DFT results

Task: estimate the r2SCAN meta-GGA result for GaInZnGeN4 (Pm) (remark: without LO-TO splitting).
Answer: highest zone-center phonon frequency 744 cm⁻¹

Task: estimate the HSE06 hybrid DFT result for CuPtIr (P4/nmm) (remark: without LO-TO splitting).
Answer: highest zone-center phonon frequency 230 cm⁻¹

Q: What does DFT (PBEsol) give for Al5P3As2 (Cm) (remark: without LO-TO splitting)?
A: The highest zone-center phonon frequency is 429 cm⁻¹.

Q: What does DFT (PBEsol) give for SnCuScMg (F-43m) (in the MgScPdSn lattice) (remark: without LO-TO splitting)?
A: The highest zone-center phonon frequency is 228 cm⁻¹.

Task: estimate the MACE-MPA-0 (machine-learned potential) result for AuPtW (I4mm) (remark: without LO-TO splitting).
Answer: highest zone-center phonon frequency 140 cm⁻¹

Task: estimate the PET-OMat-S (machine-learned potential) result for AgCs3F6 (P-1) (pressure: 4 GPa) (remark: without LO-TO splitting).
Answer: highest zone-center phonon frequency 555 cm⁻¹

Task: estimate the r2SCAN meta-GGA result for InLuY2Mg2 (P-3m1) (-0.75% biaxial strain parallel to (0001)) (remark: without LO-TO splitting).
Answer: highest zone-center phonon frequency 240 cm⁻¹

Q: What does DFT (PBEsol) give for B2PAs (I-42d) (uniaxially strained by -4.5% along [110], zero transverse strain) (remark: without LO-TO splitting)?
A: The highest zone-center phonon frequency is 837 cm⁻¹.

Q: What does HSE06 hybrid DFT give for TlRb2I3 (Immm) (under biaxial strain of +1.5% in the (001) plane, other dimensions fixed) (remark: without LO-TO splitting)?
A: The highest zone-center phonon frequency is 71 cm⁻¹.

Task: estimate the DFT (PBEsol) result for CsRbPtH2 (R3m) (remark: without LO-TO splitting).
Answer: highest zone-center phonon frequency 2027 cm⁻¹

Task: estimate the DFT (PBEsol) result for Mg3ZnCd (Imm2) (at 1.5 GPa) (remark: without LO-TO splitting).
Answer: highest zone-center phonon frequency 290 cm⁻¹

Q: What does PET-OMat-S (machine-learned potential) give for Mn4Mg4Si3Ge (I4mm) (+1% [110] uniaxial strain) (remark: not the ground state; without LO-TO splitting)?
A: The highest zone-center phonon frequency is 358 cm⁻¹.

Task: estimate the r2SCAN meta-GGA result for HfPd5 (Cmmm) (remark: without LO-TO splitting).
Answer: highest zone-center phonon frequency 201 cm⁻¹

Q: What does r2SCAN meta-GGA give for rhombohedral alite (tricalcium silicate) (-2.4% biaxial strain parallel to (10-10)) (remark: without LO-TO splitting)?
A: The highest zone-center phonon frequency is 1004 cm⁻¹.

Q: What does PBEsol+U give for calcium disilicide (P6/mmm) (in the BaSi2 lattice) (remark: without LO-TO splitting)?
A: The highest zone-center phonon frequency is 433 cm⁻¹.
When unstrained CaSi2 (layered Zintl phase, R-3m) is measured, the highest zone-centre phonon is 415 cm⁻¹ (powder, Raman spectroscopy).

Q: What does r2SCAN meta-GGA give for infinite-layer FeCaO2 (P4/mmm) (in the CaCuO2 lattice) (remark: without LO-TO splitting)?
A: The highest zone-center phonon frequency is 608 cm⁻¹.

Q: What does MACE-MPA-0 (machine-learned potential) give for B19 PtTi (-1% biaxial strain parallel to (001)) (remark: without LO-TO splitting)?
A: The highest zone-center phonon frequency is 232 cm⁻¹.

Q: What does DFT (PBEsol) give for Cs2CaH4 (I4/mmm) (remark: without LO-TO splitting)?
A: The highest zone-center phonon frequency is 1067 cm⁻¹.

Task: estimate the DFT (PBEsol) result for HfTiGe4 (Amm2) (+2.4% biaxial strain in the (001) plane, other dimensions held) (remark: without LO-TO splitting).
Answer: highest zone-center phonon frequency 230 cm⁻¹

Task: estimate the r2SCAN meta-GGA result for Lu2Ba3O7 (I4/mmm) (+1% biaxial strain parallel to (110)) (remark: without LO-TO splitting).
Answer: highest zone-center phonon frequency 533 cm⁻¹

Task: estimate the MACE-MPA-0 (machine-learned potential) result for NiRhMo6 (Pm-3) (remark: without LO-TO splitting).
Answer: highest zone-center phonon frequency 190 cm⁻¹

Q: What does r2SCAN meta-GGA give for Sc2S2Te (Immm) (+4.5% biaxial strain parallel to (100)) (remark: without LO-TO splitting)?
A: The highest zone-center phonon frequency is 293 cm⁻¹.

Task: estimate the DFT (PBEsol) result for Sn2ZnCuBa2 (P-6m2) (remark: without LO-TO splitting).
Answer: highest zone-center phonon frequency 183 cm⁻¹

Task: estimate the DFT (PBEsol) result for rock-salt indium phosphide (Fm-3m) (+1% biaxial strain parallel to (110)) (remark: without LO-TO splitting).
Answer: highest zone-center phonon frequency 174 cm⁻¹
In the lab, unstrained InP (zinc blende, F-43m) shows a highest zone-centre phonon of 305 cm⁻¹ (single crystal, 300 K, Raman scattering).